r²SCAN gives NbAuAl [I4mm] a volume of 16.6 Å³/atom.
r2SCAN+rVV10 gives V2Cr2Mo [Amm2] a volume of 12.8 Å³/atom.
HSE06+D3 gives iodine monofluoride [Cmcm] a volume of 32.2 Å³/atom.
GGA-PBEsol predicts that Sb2Ga2AlN5 [R3m] has a volume of 13.9 Å³/atom.
BEEF-vdW gives TiNb2Ru3 [P4/mmm] a volume of 15.6 Å³/atom.
GFN1-xTB (tight binding) gives In4NPAs2 [P3m1] (+1.5% equibiaxial strain in (10-10)) a volume of 25.0 Å³/atom.
SevenNet-0 (machine-learned potential) predicts that HfTi2PtS8 [C2/m] has a volume of 20.5 Å³/atom.
HSE gives Rh4Fe [I4/m] (remark: not the ground state) a volume of 13.5 Å³/atom.
Stillinger-Weber (force field) gives Cd3Hg2S5 [R3m] a volume of 25.0 Å³/atom.
AM05 gives SrYPt2Ga2 [P-3m1] a volume of 21.4 Å³/atom.
r2SCAN+D3(BJ)-ATM predicts that NbIr3 [Pm-3m] (+3% uniaxial strain parallel to [110]) has a volume of 15.0 Å³/atom. As measured, unstrained NbIr3 (Pm-3m) has a volume of 14.75 Å³/atom (diffraction).
TM gives ScPt2Ga [P4/mmm] a volume of 16.1 Å³/atom.
PET-OMAD-S+D3(BJ) (machine-learned potential) gives Ag2GaBSe4 [I-4] a volume of 20.7 Å³/atom.
optB88-vdW gives 1T-niobium ditelluride (under 0.5 GPa) a volume of 28.2 Å³/atom. In experiments on NbTe2 (C2/m) at ambient pressure, the volume is 26.20 Å³/atom (diffraction).
r²SCAN gives MgLaSc2Pt2 [C2/m] a volume of 22.0 Å³/atom.
r²SCAN predicts that HInO2 [R3m] has a volume of 11.1 Å³/atom. Measurements on HInO2 (Pmn21) find a volume of 9.80 Å³/atom (diffraction).
r2SCAN-L gives 1T-platinum ditelluride a volume of 26.5 Å³/atom. Experimentally, it has a volume of 24.43 Å³/atom (diffraction).
r²SCAN gives Fr2RhF5 [P4/mmm] (-3% equibiaxial strain in (001)) a volume of 22.0 Å³/atom.
HSE predicts that ZnSe [P6222] has a volume of 20.9 Å³/atom. As measured, ZnSe (F-43m) has a volume of 22.76 Å³/atom (diffraction).
r²SCAN predicts that CsGeFBr2 [P21/m] has a volume of 30.2 Å³/atom.
GGA-PBEsol gives Ti3Ga [Pm-3n] a volume of 15.7 Å³/atom. Experimentally, Ti3Ga (P63/mmc) has a volume of 16.54 Å³/atom (diffraction).
GGA-PBEsol gives Rb3AuI2 [I4/mmm] a volume of 46.3 Å³/atom.
r²SCAN predicts that K2LiSb [F-43m] has a volume of 30.3 Å³/atom.
HSE predicts that BeOsGe [I4mm] has a volume of 12.0 Å³/atom.
HSE06+D3(BJ) predicts that HfSnPt2Se8 [P2/m] (-1.2% uniaxial strain along [100]) has a volume of 22.0 Å³/atom.
MS-B86bl predicts that RhAgCu4 [F-43m] has a volume of 12.8 Å³/atom.
DFT-LDA gives Sn2Se3 [R-3m] a volume of 24.5 Å³/atom.
optB88-vdW predicts that MgSnF6 [Fm-3m] has a volume of 16.0 Å³/atom.
rev-vdW-DF2 gives SbSBr [P3m1] a volume of 28.1 Å³/atom. Measurements on SbSBr (Pnma) find a volume of 26.75 Å³/atom (diffraction).
r2SCAN+SOC predicts that Hf5W [P4/mmm] has a volume of 21.1 Å³/atom.
MS-B86bl predicts that Ta2Si3C5 [P3m1] (-0.75% uniaxial strain parallel to [0001]) has a volume of 11.9 Å³/atom.
r²SCAN gives LiCd2GaS4 [I-42m] (-3% equibiaxial strain in (001)) a volume of 22.2 Å³/atom.